crystal; space group; system; lab value; theory; remark; result
Ag3Sb; P-6m2; -; -; DFT (r2SCAN); -; "DOS near EF (about ±0.2 eV) 0.319 states/eV per atom; average Fermi velocity 10.44 10⁵ m/s"
Sr2HfGeO6; Fm-3m; -; -; DFT-PBEsol; without LO-TO splitting; top zone-centre optical mode 839 cm^-1
ZrCu; Pm-3m; ε_[110] = +0.5%, uniaxial; -; PET-OMat-S (machine-learned potential); -; "strain energy per atom 0.093 meV/atom; uniaxial stress (+ tensile, − compressive) 0.331 GPa"
NbVS4; -; two-dimensional crystal; -; DFT (LDA); doubtful; E_vac − EF 6.14 eV
8H-SiC; -; -; SiC (phase not stated): formation enthalpy -65.3 kJ/mol (298 K); DFT-PBEsol; -; enthalpy of formation -0.27 eV/atom
cubic perovskite CsCdF3; Pm-3m; -; -; GW (G0W0@PBE); -; calculated bandgap 6.04 eV
ordered Ba0.5Sr0.5MoO3; Fm-3m; -; -; DFT-PBEsol; -; "unit cell dimension a 7.980 Å; density 6.704 g/cc; mean NN distance 2.160 Å"
MgCa2Li; Fm-3m; under biaxial strain of -1.5% in the (001) plane, other dimensions fixed; -; DFT-PBE; -; "mean NN distance 3.409 Å; d_min(Li–first shell) 3.409 Å; maximum first-shell Li–neighbour separation r_max 3.409 Å"
α-Cs3Sb2Cl9; P321; -2.25% biaxial strain in the (11-20) plane; unstrained Cs3Sb2Cl9 (P321): volume 33.68 Å³/atom (diffraction); DFT-PBE; -; cell volume per atom 35.2 Å^3/atom
InNaS2; R-3m; -; -; DFT-PBEsol; -; lowest Γ-point phonon frequency excluding acoustic modes (imaginary reported as negative) 123.1 cm^-1
Mo3Nb2VS12; -; sheet, -1.5% biaxial strain in its plane; -; MACE-MPA-0 (machine-learned potential); -; "strain energy per atom 7.365 meV/atom; average in-plane stress (tensile positive) -2.692 N/m"
α-LiFeO2-type InLiO2; -; ε_biax = -1.2% in the (001) plane; -; DFT-PBEsol; -; "lowest Γ-point phonon frequency excluding acoustic modes (imaginary reported as negative) 119.1 cm^-1; mean electronic dielectric constant ε∞ 4.340; isotropically averaged refractive index n(λ → ∞) 2.083; signed birefringence (nε − nω) 0.002"
BiLiGe2O6; P4/mmm; under 12 GPa pressure; -; DFT-PBE; -; "unit cell dimension a 3.699 Å; cell parameter along the c axis 7.522 Å; density 7.378 g/cc; mean NN distance 1.995 Å; d_min(Ge–first shell) 1.782 Å; maximum first-shell Ge–neighbour separation r_max 1.979 Å"
sigma-phase AlTa2; -; ε_[110] = -1%, uniaxial; -; DFT-PBEsol; -; ⟨ε⊥⟩ 0.269 %
NiCuIn; P3m1; -; -; PET-OMat-S (machine-learned potential); -; cell volume per atom 14.6 Å^3/atom
Nb2HfN3; P-3m1; -; -; DFT (r2SCAN); -; cell volume per atom 11.0 Å^3/atom
Ru2Co2CuAl3; P2/m; +3% biaxial strain in the (001) plane, other dimensions held; -; DFT-PBE; -; "DOS near EF (about ±0.2 eV) 1.067 states/eV per atom; average in-plane normal stress (+ tensile, − compressive) 10.84 GPa"
Co2BaSbAsO8; R3; -; -; DFT (r2SCAN); -; net spin moment 0.46 μB per atom
ordered YSc0.5Al0.5N2; R3m; -; -; DFT-PBEsol; -; bulk modulus 192 GPa
hexagonal close-packed Y; -; -; -; AM05; without LO-TO splitting; top zone-centre optical mode 158 cm^-1
TaMoCuAl5; P4/mmm; -1% biaxial strain in the (001) plane; -; EAM (force field); -; cell volume per atom 16.0 Å^3/atom
Zn2Ca3O5; R-3m; -; -; MACE-MPA-0 (machine-learned potential); -; lowest Γ-point phonon frequency excluding acoustic modes (imaginary reported as negative) 68.53 cm^-1
ordered Hf0.5Zr0.5WMo; Imm2; under 3 GPa pressure; -; DFT (r2SCAN); -; "unit cell dimension a 5.322 Å; unit-cell edge length b 5.368 Å; cell parameter along the c axis 7.559 Å; density 12.76 g/cc; mean NN distance 2.820 Å; d_min(W–first shell) 2.672 Å"
beta-PbLi; -; ε_[110] = -3.6%, uniaxial; -; DFT-PBEsol; -; "density 8.391 g/cc; mean NN distance 2.971 Å; d_min(Li–first shell) 2.971 Å; maximum first-shell Li–neighbour separation r_max 3.069 Å; ⟨ε⊥⟩ 1.062 %"
InAl4Sb5; R3m; at 1 GPa; -; vdW-DF2; -; direction-averaged hole mass mh (harmonic mean) 0.167 mₑ
ScBi2SbSe2Te4; -; two-dimensional crystal; -; DFT-PBE; doubtful; IP 5.45 eV
Mn3HgS2Te2; P3m1; -; -; DFT-PBEsol; -; "density 5.448 g/cc; mean NN distance 2.499 Å; unit cell dimension a 4.181 Å; cell parameter along the c axis 13.79 Å; mean Mn-site bond distance (CN = 4) 2.548 Å"
AuInSn2; P4mm; -; -; PET-OMAD-S (machine-learned potential); -; "G_Hill 6.01 GPa; Hill Young's modulus EH 17.46 GPa; Poisson's ratio (Voigt–Reuss–Hill average) 0.452; polycrystalline longitudinal sound velocity 2.652 km s⁻¹; polycrystalline transverse sound velocity 0.783 km s⁻¹; ΘD (elastic) 93.10 K"
IrAsF; P3m1; under 2 GPa pressure; -; r2SCAN+rVV10; -; "DOS near EF (about ±0.2 eV) 0.953 states/eV per atom; average Fermi velocity 2.236 10⁵ m/s"
WTaN2; Pmm2; ε_biax = +3% in the (100) plane; -; DFT-PBE; -; cell volume per atom 11.1 Å^3/atom
B2 WMo; Pm-3m; -4.5% uniaxial strain along [111], other dimensions held; -; LDA (VWN); -; calculated bandgap 0.00 eV
TlAlAs2; P4/mmm; at 4.5 GPa; -; DFT-PBEsol; -; average Fermi velocity 9.545 10⁵ m/s